Computed values

We ran r²SCAN on the neutral point defect $\mathrm{S_{i}}$ in ordered CdS$_{0.25}$Se$_{0.75}$ in P3m1, #156 (32-atom cell) and found that its computed maximum gap around the Fermi energy is 0.917 eV and its computed HOMO-LUMO gap is 0.917 eV. When C substituting for N (site 5 of 6) in GaAl5N6 in P3m1 (5.56% C) is calculated with B3LYP, the computed maximum gap around the Fermi energy is 3.751 eV, the computed HOMO-LUMO gap is 0.000 eV, the total spin magnetic moment of the cell is 1 μB and the maximum local spin moment is 0.328 μB. We ran r2SCAN+D3(BJ) on WSeS in P-3m1, #164 and found that its computed maximum gap around the Fermi energy is 0.847 eV and its computed HOMO-LUMO gap is 0.847 eV. In experiments on WSeS (P3m1), the optical gap is 1.9 eV (film, 1 layer, 0 K, photoluminescence). When In$_{2}$GaAl$_{3}$N$_{6}$ in P3m1, #156 is calculated with PBE, the computed maximum gap around the Fermi energy is 0.849 eV and the computed HOMO-LUMO gap is 0.849 eV. We ran PBE on the neutral point defect $\mathrm{Hf_{Zr}}$ (site 2 of 2) in ordered Hf$_{0.25}$Zr$_{0.75}$O$_{2}$ in Amm2, #38 (24-atom cell) and found that its computed maximum gap around the Fermi energy is 4.171 eV and its computed HOMO-LUMO gap is 4.171 eV. We ran PBEsol on the neutral point defect $\mathrm{V_{Ge}}$ in a sheet of GeSb$_{2}$Te$_{4}$ (28-atom cell) and found that its computed maximum gap around the Fermi energy is 0.291 eV and its computed HOMO-LUMO gap is 0.000 eV. When Sn3SiO8 in R-3 is calculated with r²SCAN, the computed maximum gap around the Fermi energy is 1.657 eV and the computed HOMO-LUMO gap is 1.657 eV. When the point defect $\mathrm{Ag_{Zn}}$ in cubic perovskite KZnF$_{3}$ (1 in 8) is calculated with HSE03, the computed maximum gap around the Fermi energy is 4.149 eV, the computed HOMO-LUMO gap is 0.000 eV, the total spin magnetic moment of the cell is 1 μB and the maximum local spin moment is 0.531 μB. When the point defect $\mathrm{Sn_{In}}$ in ScInSi$_{2}$O$_{7}$ in C2, #5 (1 in 4) is calculated with PBE, the computed maximum gap around the Fermi energy is 2.247 eV and the computed HOMO-LUMO gap is 0.140 eV. We ran HSE06 on the point defect $\mathrm{C_{N}}$ in γ-Si$_{3}$N$_{4}$ in Fd-3m, #227 (3.12% C) and found that its computed maximum gap around the Fermi energy is 3.334 eV, its computed HOMO-LUMO gap is 0.000 eV, its total spin magnetic moment of the cell is 1 μB and its maximum local spin moment is 0.289 μB. In experiments on undoped Si3N4 (γ, spinel, Fd-3m), the band gap is 5.05 eV (direct). When the point defect $\mathrm{As_{Ge}}$ (next to 2 Ge and 2 Si) in ordered Ge$_{0.4}$Si$_{0.6}$ in P-1, #2 (1 in 16) is calculated with mBJ (remark: doubtful: the k-points may have missed a band edge, or a crossing of bands), the computed maximum gap around the Fermi energy is 1.145 eV. When the point defect $\mathrm{Sb_{Pb}}$ in tetragonal perovskite PbTiO$_{3}$ (25% Sb) is calculated with mBJ, the computed maximum gap around the Fermi energy is 2.257 eV and the computed HOMO-LUMO gap is 0.441 eV. When the neutral point defect $\mathrm{Li_{Ga}}$ in LiGaS$_{2}$ in P3m1, #156 (36-atom cell) is calculated with HSEsol, the computed maximum gap around the Fermi energy is 1.423 eV, the computed HOMO-LUMO gap is 0.554 eV and the maximum local spin moment is 0.542 μB. When undoped LiGaS2 (Pna21) is measured, the band gap is 4.15 eV. We ran HSE06@PBE on a neutral S vacancy (site 2 of 5) in WMo3S5Se3 in Cm (24-atom cell) and found that its computed maximum gap around the Fermi energy is 0.648 eV and its computed HOMO-LUMO gap is 0.648 eV. When Mg2SnGeO6 in R3 is calculated with PBEsol, the computed maximum gap around the Fermi energy is 3.149 eV and the computed HOMO-LUMO gap is 3.149 eV. We ran HSE06 on ordered Sc$_{0.5}$In$_{0.5}$N in R-3m, #166 (under +1.6% of biaxial strain in the (0001) plane ({111} on the underlying cubic axes)) and found that its computed maximum gap around the Fermi energy is 3.216 eV and its computed HOMO-LUMO gap is 3.216 eV. We ran HSE06@PBE on the neutral point defect $\mathrm{Sn_{Ge}}$ in ordered Sn$_{0.5}$Ge$_{0.5}$Se in Pmn2$_{1}$, #31 (32-atom cell) and found that its computed maximum gap around the Fermi energy is 1.155 eV and its computed HOMO-LUMO gap is 1.155 eV. We ran RPBE on the neutral point defect $\mathrm{Cu_{i}}$ in Li$_{16}$Nb$_{2}$N$_{8}$O in R-3, #148 (27-atom cell) and found that its computed maximum gap around the Fermi energy is 2.217 eV and its computed HOMO-LUMO gap is 0.000 eV. We ran PBEsol on the point defect $\mathrm{Cs_{K}}$ in ordered K$_{0.5}$Rb$_{0.5}$H in P4/mmm, #123 (1 in 8) and found that its computed maximum gap around the Fermi energy is 2.429 eV and its computed HOMO-LUMO gap is 2.429 eV. We ran PBE on HfSn$_{2}$SiO$_{8}$ in Cmm2, #35 and found that its computed maximum gap around the Fermi energy is 1.926 eV and its computed HOMO-LUMO gap is 1.926 eV. We ran HSE06@PBE on a neutral O interstitial in Mo2SBr2 in Cmcm (30-atom cell) and found that its computed maximum gap around the Fermi energy is 1.649 eV and its computed HOMO-LUMO gap is 1.649 eV. Experiment gives undoped Mo2SBr2 (Cmcm) a band gap of 1.64 eV (292 K, scanning tunnelling spectroscopy). We ran LDA on the point defect $\mathrm{Sn_{Sb}}$ in a sheet of GeBiSbSe$_{4}$ (1 in 4) (remark: doubtful: the moment doesn't fit the electron count, so bands are partly filled on this k-mesh) and found that its computed maximum gap around the Fermi energy is 0.201 eV and its computed HOMO-LUMO gap is 0.000 eV. When the neutral point defect $\mathrm{V_{Ti}}$ in rutile TiO$_{2}$ (24-atom cell) is calculated with LDA, the computed maximum gap around the Fermi energy is 2.123 eV and the computed HOMO-LUMO gap is 0.000 eV. Measurements on undoped TiO2 (rutile, P42/mnm) find a band gap of 3.1 eV (bulk). We ran TPSS on BaSrTi$_{2}$O$_{6}$ in I4mm, #107 and found that its computed maximum gap around the Fermi energy is 1.926 eV and its computed HOMO-LUMO gap is 1.926 eV. In the lab, Ba0.5Sr0.5TiO3 (alloy, Pm-3m) shows an optical gap of 3.96 eV (film).